Simulation summary

| Compound | Space group | Case | Functional | Result | observed |
|---|---|---|---|---|---|
| CoNi2B | Pnma | (110) surface plane | r²SCAN | WF 4.99 eV | - |
| Tl2Te | P6_3/mmc | - | r²SCAN | volume 37.2 Å³/atom | Tl2Te (C2/c): volume 32.68 Å³/atom (293 K, diffraction) |
| Zr2SiAsS2 | P-4m2 | - | r²SCAN | B0 126 GPa | - |
| Ba2Mg4Mn2Rh3Pd4 | Cm | - | r2SCAN+rVV10 | formation energy -0.50 eV atom⁻¹ | - |